Crystal, Space group, System, Functional, Result, measured
2H-CuAlO2, -, -, "r2SCAN, Reuss's bound at 300 K", bulk modulus in the Reuss approximation at T = 300 K from the r2SCAN meta-GGA 173.9 GPa, CuAlO2 (R-3m): bulk modulus = 200 GPa (high-pressure X-ray diffraction)
HfPtGe, Pnma, -, r²SCAN, enthalpy of formation -0.96 eV per atom, -
Na3Se4, Pm, -, r2SCAN+rVV10, ρ 3.61 g/cc; E_hull (compound itself excluded from the hull) 32 meV/atom; cohesive energy (E_coh) 2.86 eV per atom, -
GeTe, Cmc21, -, r2SCAN+D4, ρ 5.79 g/cc; E_hull (compound itself excluded from the hull) 45 meV/atom, GeTe (R3m): density = 6.2 g/cm³ (approximate)
SrAg4Au, P-6m2, -, GGA-PBEsol, shear modulus 31 GPa; Young modulus 83 GPa, -
Cu2Be13Te14, Pm, -, r²SCAN, shear modulus 40 GPa; Young modulus 98 GPa, -
K2HfReO6, Fm-3m, (211) face, r2SCAN+rVV10, work function φ 4.42 eV, -
Sb5Te11, R-3m, (0001) face, r2SCAN+rVV10, surface energy σ 0.17 J/m2, -
Cu7Zn2Al, Amm2, -, r²SCAN, "r2SCAN resistivity of a square wire of width 8 nm at 300 K, including any spin-orbit correction 11.4 micro-ohm cm; electron transport relaxation time τ_tr at 300 K (Drude model, r2SCAN, incl. any SOC correction) 17.3 fs; phonon contribution to the resistivity at 77 K from Ziman's formula with the r2SCAN functional and any spin-orbit coupling (SOC) correction 0.67 micro-ohm cm; Drude plasma frequency from r2SCAN, SOC-corrected where applicable 8.00 eV; (1/ρ)(dρ/dT) of the phonon-limited resistivity at 300 K in r2SCAN with any SOC correction 0.364 % per K; r2SCAN electrical resistivity anisotropy ratio (max/min, including any SOC correction) 1.91", -
Cu3TaTe3Se, R3m, -, r2SCAN+rVV10, volume 24.9 Å^3/atom, -
BaLa2Si2S2, R-3m, (0001) surface, r²SCAN, surface energy σ 0.95 J/m2, -
Li2Mg2S3, P63/mmc, -, HSE06+D3, volume 15.5 Å^3/atom, -
Hg2SnSe4, I-4, (100) face, r2SCAN+rVV10, surface energy σ 0.55 J/m2, -
LiMoOCl2F3, P-1, (01-1) face, r2SCAN+rVV10, surface energy σ 0.26 J/m2, -
SrV2O6, C2/m, -, r²SCAN, enthalpy of formation -2.79 eV per atom, -
Heusler Pd2HfAl, Fm-3m, -, r²SCAN, shear modulus 22 GPa; Young modulus 63 GPa, -
LaMoO4, C2/c, -, "r2SCAN+U with independent particles and r2SCAN+U's gap, at long wavelengths", long-wavelength birefringence in the independent-particle approximation 0.100; independent-particle refractive index in the long-wavelength limit 2.29, -
Ir2Te5, P-1, gap: HSE06, "Meep, on r2SCAN+rVV10", mask's best-focus shift between two pitches 7.5 nm; contrast of the reticle's dense line/space pattern 94.8 %, -
In16O17, Amm2, -, r²SCAN, magnetization M 0.00 μB per atom, -
SrZr(BO3)2, R-3, -, r²SCAN, high-frequency dielectric constant ε_∞ (r2SCAN) 3.21, -
W2Mo2P3Te2, R3m, -, r2SCAN+D4, bulk modulus K 81 GPa, -
BaC3F, P-3m1, -, r²SCAN, width of the transparency window above the lowest plasmon 1.21 eV; width of the spectral range with hyperbolic behavior 0.50 eV; chroma C* 24; perceptual lightness L* 77; a* -8; CIE 1976 colour parameter b* 22, -
TiSF, Pmmn, -, r2SCAN+rVV10, enthalpy of formation -2.45 eV per atom, -
ThV4O12, Pbcn, -, HSE, calculated band gap 4.22 eV, -